B4 MgS was studied in PBEsol, where its density equals 2.079 g/cm³, its mean distance to the nearest neighbour equals 2.444 Å, its lattice constant a equals 4.025 Å, its lattice constant c equals 6.416 Å and its mean distance from the Mg site to its 4 nearest neighbours equals 2.446 Å. As measured, MgS (cubic, Fm-3m) has a density of 2.68 g/cm³ (theoretical density).

Heusler ZrNi₂Al was studied in PBEsol, where its density equals 7.043 g/cm³, its mean distance to the nearest neighbour equals 2.623 Å, its lattice constant a equals 6.057 Å and its mean distance from the Al site to its 8 nearest neighbours equals 2.623 Å. Experiment gives it a = 6.12 Å.

Within r2SCAN, TiRuAl₂ (space group No. 216) is found to have a density of 5.888 g/cm³, a mean distance to the nearest neighbour of 2.649 Å, a lattice constant a of 6.117 Å and a mean distance from the Ti site to its 12 nearest neighbours of 2.785 Å.

ordered Nb₀.₅Ta₀.₅W (space group No. 35) was studied in PBEsol, where its density equals 16.13 g/cm³, its mean distance to the nearest neighbour equals 2.728 Å, its lattice constant a equals 3.194 Å, its lattice constant b equals 4.563 Å, its lattice constant c equals 9.064 Å and its mean distance from the Nb site to its 14 nearest neighbours equals 2.987 Å.